First-principles data

Q: What does GGA-PBEsol give for a (11-20) slab of trigonal CaCuAlSb2 [No. 156] (film thickness 4.4 Å)?
A: The ionization energy is 4.6 eV.

Task: estimate the GGA-PBE result for a neutral C vacancy in Ca2Si3C [R32] (24-atom cell).
Answer: mean radial shift ⟨Δr⟩ of the defect's first neighbours (negative if inward) 0.255 Å and max. displacement of host atoms 0.593 Å

In the lab, MgO (Fm-3m) shows a mean surface energy of 1.2 J/m² (approximate experimental value).
Q: What does PET-OMat-S (machine-learned potential) give for the (11-20) surface of wurtzite MgO [P63mc] (9.9 Å film)?
A: The surface formation energy is 1.4 J/m^2.

Task: estimate the r²SCAN result for cubic AuAlGa [No. 216].
Answer: average volume per atom 18 A^3/atom

In the lab, TaNO (C2/m) shows a = 12.931, b = 3.874, c = 6.698 Å (powder X-ray diffraction, on the paper's own axes).
Task: estimate the GGA-PBE result for TaNO [C2/m].
Answer: a-axis lattice constant 13.17 Å, lattice parameter b 3.891 Å, cell parameter along the c axis 6.759 Å, mass density 8.490 g cm⁻³, average nearest-neighbor distance 1.958 Å and conventional unit cell angle β 107.6 degrees

Task: estimate the r²SCAN result for a neutral In vacancy in cubic ordered Ga0.25In0.75N [No. 215] (pure-element reservoirs, 32-atom supercell).
Answer: defect formation enthalpy ΔHf 6.2 eV

Task: estimate the GGA-PBEsol result for a (110) slab of γ''-FeN (film thickness 22.1 Å) (remark: doubtful).
Answer: average nearest-neighbor distance 1.790 Å, z_max − z_min of the slab's atomic positions 20.79 Å and minimum interatomic distance 1.725 Å

Experimentally, ZnF2 (P42/mnm) has a volume of 11.55 Å³/atom (diffraction).
Task: estimate the SevenNet-l3i5+D3(BJ) (machine-learned potential) result for rutile ZnF2 [P42/mnm].
Answer: average volume per atom 12 A^3/atom

Q: What does LDA give for an atomically thin sheet of trigonal WSSe [No. 164] (4 ML)?
A: The electron affinity (EA) is 3.9 eV.

Task: estimate the BLYP result for RuIr [P-6m2] (remark: doubtful: it includes the strain energy of another functional's geometry).
Answer: ΔEf 0.1 eV atom⁻¹

Task: estimate the SCAN result for a (110) slab of hawleyite (CdS) (film thickness 6.3 Å) (remark: doubtful: it includes the strain energy of another functional's geometry).
Answer: surface formation energy 0.5 J/m^2

Q: What does GGA-PBEsol give for MgF2 [Pa-3]?
A: The a-axis lattice constant is 4.940 Å.

Task: estimate the GGA-PBEsol result for a (11-20) slab of rhombohedral ordered Cd0.5Zn0.5Se [No. 160] (film thickness 8.3 Å).
Answer: electron affinity (EA) 4.2 eV

Q: What does BLYP give for orthorhombic PdNiGeSi [No. 31] (remark: doubtful: it includes the strain energy of another functional's geometry)?
A: The ΔEf is -0.1 eV atom⁻¹.

As measured, undoped Cu2O (Pn-3m) has a band gap of 2.2 eV (0 K).
Task: estimate the r²SCAN result for a neutral Cu vacancy in Cu2O [Pn-3m] (24-atom cell).
Answer: theoretical max. energy gap near EF 0.855 eV and theoretical E_LUMO − E_HOMO 0.000 eV

In the lab, bulk InS (orthorhombic, Pnnm) shows a band gap of 2.11 eV (single crystal, 10 K, optical absorption).
Q: What does HSE06@PBE give for a sheet of InS [C2/m] (2 layers)?
A: The theoretical Eg is 2.7 eV.

Task: estimate the PET-MAD-S 1.6+D3(BJ) (machine-learned potential) result for monoclinic ordered SnS1.5Se0.5 [No. 8].
Answer: average volume per atom 24 A^3/atom

Q: What does PBE+D3(BJ) give for monoclinic ordered Sn0.5Ge0.5Se2 [No. 12]?
A: The average volume per atom is 24 A^3/atom.

Q: What does MEAM (force field) give for Fe2CoNi [Pmma] (remark: doubtful: it relaxed to a cell whose proportions differ from the given one's by over 8%)?
A: The average volume per atom is 11 A^3/atom.

Q: What does GGA-PBEsol give for orthorhombic Pb2ZrTiO6 [No. 38]?
A: The theoretical Eg is 2.2 eV.

Task: estimate the LDA result for an atomically thin sheet of orthorhombic MgSn3O4 [No. 25] (2 ML) (remark: doubtful).
Answer: electron affinity (EA) 3.7 eV

Q: What does GGA-PBE give for a (110) slab of tetragonal ordered Na0.5Li0.5Cl [No. 123] (film thickness 5.4 Å) (remark: doubtful: it includes the strain energy of another functional's geometry)?
A: The surface formation energy is 0.1 J/m^2.

Q: What does vdW-DF-C09 give for the (10-10) surface of HfNb2CN2 [P-3m1] (8.2 Å film) (remark: doubtful: it includes the strain energy of another functional's geometry)?
A: The surface formation energy is 3.0 J/m^2.

Task: estimate the GGA-PBE result for orthorhombic CaFe2As2 [No. 69] (remark: doubtful).
Answer: average DOS within approximately ±0.4 eV of the Fermi level 0.690 states/eV per atom

Task: estimate the rSCAN result for a (10-10) slab of dhcp Pd (film thickness 7.1 Å).
Answer: average DOS within approximately ±0.2 eV of the Fermi level 2.162 states/eV per atom

Task: estimate the Stillinger-Weber (force field) result for tetragonal Zn8SeS3Te4 [No. 119].
Answer: polycrystalline transverse sound velocity 2.558 km/s and elastic Debye temperature θD 293.7 K

Task: estimate the r²SCAN0 result for BaSrTiSnO6 [I-4] (remark: doubtful: it includes the strain energy of another functional's geometry).
Answer: mixing energy relative to Sr2TiSnO6 and Ba2TiSnO6 in the I4/m structure 11.01 meV/atom

Task: estimate the GGA-PBE result for a (110) slab of Ni2HgSi (slab thickness of about 8 Å, indexed in the ordered cell, Hg atoms nearest the surface replaced with Mg).
Answer: work function φ 4.1 eV

Task: estimate the GGA-PBE result for a (11-20) slab of rhombohedral ZrRuN2 [No. 166] (film thickness 10.0 Å).
Answer: work function φ 4.0 eV

Q: What does GGA-PBE give for trigonal Te?
A: The theoretical E_LUMO − E_HOMO is 0.102 eV.

Task: estimate the GGA-PBEsol result for a (0001) slab of Mg3Au (approximately 8 Å thick).
Answer: average DOS within approximately ±0.2 eV of the Fermi level 0.380 states/eV per atom

Q: What does GGA-PBEsol give for Cu3Au-type ScIr3?
A: The ΔEf is -0.6 eV atom⁻¹.